Simulation summary

PET-OMat-S (machine-learned potential) predicts that Cr3Si-type PtV₃ ((001) in-plane biaxial strain of +1%) has an energy relative to the unstrained cell of 3.548 meV/atom and a mean in-plane stress, positive in tension of 4.032 GPa. DFT-r2SCAN predicts that a sheet of ScSbSe3 (+0.8% biaxial strain in its plane) has a mean distance to the nearest neighbour of 2.737 Å, a height between the outermost atoms of 6.477 Å, a shortest distance from Sc to its first shell of neighbours of 2.629 Å and a longest distance from Sc to its first shell of neighbours of 2.888 Å. DFT-r2SCAN gives La2NiAlO6 [R-3] (spins ferromagnetic) a lattice constant a of 5.419 Å, a lattice constant c of 13.13 Å, a density of 6.855 g/cm³ and a mean distance to the nearest neighbour of 2.018 Å. LAK predicts that Al₃Ga₂BAs₆ [Cm] ((010) in-plane biaxial strain of -1.2%) has an electron effective mass of 0.24 electron masses. PET-OMat-S (machine-learned potential) gives GaLi₈ [I4/mmm] (remark: doubtful: it relaxed to a cell whose proportions differ from the given one's by over 8%) a bulk modulus of 18 GPa. BLYP gives TiMoCSi [R3m] (at p = 6 GPa) a density of states within about 0.2 eV of the Fermi level of 0.795 states/eV per atom and a mean Fermi velocity of 3.345 10⁵ m/s. optPBE-vdW gives Ni₁₄CoPt [Amm2] (remark: doubtful: it includes the strain energy of another functional's geometry) a formation energy of 0.01 eV per atom. DFT-r2SCAN predicts that TiNi [P31m] (uniaxial [0001] strain of +1%) (remark: doubtful: the average over energy may be far from the value at the Fermi level itself, and can even change the other way) has a density of states within about 0.4 eV of the Fermi level of 0.916 states/eV per atom. MACE-MPA-0 (machine-learned potential) predicts that La2TaNbN4O2 [Pm] has a bulk modulus of 154 GPa. DFT-PBEsol gives Ga₄Ti₃ [Immm] a density of states within about 0.2 eV of the Fermi level of 0.514 states/eV per atom. DFT-PBEsol predicts that VBiCl₆ [R3̄] (uniaxial [0001] strain of -2%) has a magnetic moment of 0.25 μB per atom. sX-LDA predicts that chalcopyrite copper aluminum disulfide (sheared by +2.25% between the [100] and [001] axes) has a calculated band gap of 3.24 eV. As measured, unstrained CuAlS2 (chalcopyrite, I-42d) has a band gap of 3.5 eV (direct). DFT-r2SCAN gives AlRuBi₂O₆ [R3̄] ((0001) in-plane biaxial strain of +1%) a volume of 11.8 Å³ per atom. DFT-PBEsol predicts that Al₃FeMn₂ [P4/mmm] (under biaxial strain of +2% in the (001) plane, other dimensions fixed) has a magnetic moment of 0.00 μB per atom. DFT-PBEsol gives Pd5Co2Sn [I4/mmm] an elastic constant C13 of 163.1 GPa, an elastic constant C33 of 236.2 GPa, an elastic constant C44 of 87.43 GPa, a largest spin moment on one atom of 1.982 μB, a Poisson's ratio (Hill average) of 0.341 and a longitudinal speed of sound in a polycrystal of 5.010 km/s. DFT (LDA) predicts that ordered CdSe₀.₁₂₅Te₀.₈₇₅ [Pmm2] has a volume of 32.7 Å³ per atom. AM05 gives Bi₂InTe₄ [Pbam] a density of states within about 0.4 eV of the Fermi level of 0.344 states/eV per atom. DFT-PBEsol predicts that Rb2FeSe2 [Ibam] has a formation energy of -0.77 eV per atom. DFT-r2SCAN gives yttrium sulfide [P3̄m1] a volume of 23.5 Å³ per atom. Experimentally, Y2S3 (P21/m) has a volume of 23.57 Å³/atom (293 K, diffraction). optB88-vdW predicts that Cu₃CaO₄ [Cmmm] (uniaxial [010] strain of -1.5%) has a density of states within about 0.2 eV of the Fermi level of 0.301 states/eV per atom, a spin polarisation near the Fermi level of -1.41 % and a largest spin moment on one atom of 0.207 μB. DFT-PBEsol predicts that WNi5PtCu5 [Cm] (at 5 GPa) has a density of states within about 0.4 eV of the Fermi level of 0.599 states/eV per atom. HSE06+D3(BJ) predicts that C₄H₅N₃Te [P1̄] has a calculated smallest direct gap of 3.834 eV, a hole mass (harmonic mean over directions) of 2.425 m_e, a shear modulus (Hill average) of 4.97 GPa, a Young's modulus (Hill average) of 13.18 GPa and a Poisson's ratio (Hill average) of 0.325. DFT-r2SCAN predicts that Hg₃AsCl₂Br [Pm] (remark: doubtful: it includes the strain energy of another functional's geometry) has a formation energy of -0.49 eV per atom. MACE-MPA-0 (machine-learned potential) gives Rb3CrH6 [Fm-3m] a shear modulus (Hill average) of 12.76 GPa, a Young's modulus (Hill average) of 31.77 GPa, an elastic constant C11 of 42.86 GPa, an elastic constant C12 of 9.71 GPa, an elastic constant C44 of 10.70 GPa and a Poisson's ratio (Hill average) of 0.245.